Experimentally, EuPtGe3 (I4mm) has a saturation moment per atom of 1.3 μB (BaNiSn3-type tetragonal, single crystal, in a saturating field, 1.85 K, magnetisation). At the PBEsol level, EuPtGe3 in I4mm shows a net spin moment of 1.35 Bohr magnetons per atom. At the r2SCAN level, VPt7 in I4/mmm shows a net spin moment of 0.16 Bohr magnetons per atom. According to HSE06, Li3CeBi2 in P-3m1 has a net spin moment of 0.17 Bohr magnetons per atom. According to r2SCAN, TiVO4 in C2/m has a net spin moment of 0.17 Bohr magnetons per atom. At the HISS level, the (11-20) surface of BaOsF6 in R-3m (3.8 Å film) shows a net spin moment of 0.25 Bohr magnetons per atom. According to r2SCAN, a (110)-oriented surface of FePt8 in I4/mmm (11.7 Å thick film) has a net spin moment of 0.63 Bohr magnetons per atom. According to optPBE-vdW, a (100)-oriented surface of Co5Ag3 in Imm2 (6.6 Å thick film) has a net spin moment of 1.08 Bohr magnetons per atom. At the r2SCAN level, MgMn2Zn3Se6 in P-62m shows a net spin moment of 0.83 Bohr magnetons per atom. At the LDA level, Cr6Rh5Pt in Immm (remark: doubtful: the cells may be in different spin or electronic states, so their differences needn't come from the stated change) shows a net spin moment of 0.00 Bohr magnetons per atom. According to HSE06, a (100) film of FePt2Ni8 (about 12 Å thick (on the ordered crystal's own axes), with Pd for the outermost Pt) has a net spin moment of 1.00 Bohr magnetons per atom. At the PBEsol level, Co3Pt4Cu in P4/mmm shows a net spin moment of 0.88 Bohr magnetons per atom. According to PBEsol+U, a (010)-oriented surface of In2MnNiO6 in P21/c (8.0 Å thick film) has a net spin moment of 0.50 Bohr magnetons per atom. At the HSE06 level, the (010) surface of VPd5 in Cmmm (5.7 Å film) shows a net spin moment of 0.18 Bohr magnetons per atom. According to r2SCAN, a (0001) surface slab of Ti4Al3 (approximately 11 Å thick, with Si on the outermost Al sites) (remark: doubtful) has a net spin moment of 0.27 Bohr magnetons per atom. According to r2SCAN, a (010)-oriented surface of Fe5PtPdNi3 in Amm2 (3.6 Å thick film) has a net spin moment of 1.89 Bohr magnetons per atom. According to HISS, a (11-20)-oriented surface of ordered MnAs0.5Sb0.5 in P-6m2 (5.6 Å thick film) has a net spin moment of 2.00 Bohr magnetons per atom. At the vdW-DF2 level, a (110) surface slab of LiCaCoH6 (approximately 9 Å thick, with Br on the outermost H sites) shows a net spin moment of 0.05 Bohr magnetons per atom. At the HSE06 level, Hf6MnAsP in P-6 shows a net spin moment of 0.32 Bohr magnetons per atom. At the optB88-vdW level, a (100)-oriented surface of RhPtNi2 in I-4m2 (5.5 Å thick film) shows a net spin moment of 0.52 Bohr magnetons per atom. At the PBEsol level, the (100) surface of MnZn2N3 in Cmc21 (4.7 Å film) (remark: not the ground state) shows a net spin moment of 0.28 Bohr magnetons per atom. At the r2SCAN+SOC level, NpCuPO in P4/nmm shows a net spin moment of 0.73 Bohr magnetons per atom. Experimentally, Ni3Al (L12, Pm-3m) has a saturation moment per atom of 0.0575 μB. At the PBEsol level, Ni3Al in P63/mmc shows a net spin moment of 0.11 Bohr magnetons per atom. According to r2SCAN, SrFeOsO6 in P312 (remark: doubtful: the cell isn't fully relaxed) has a net spin moment of 0.61 Bohr magnetons per atom. At the PBEsol level, TaCrP in P-62m shows a net spin moment of 0.06 Bohr magnetons per atom.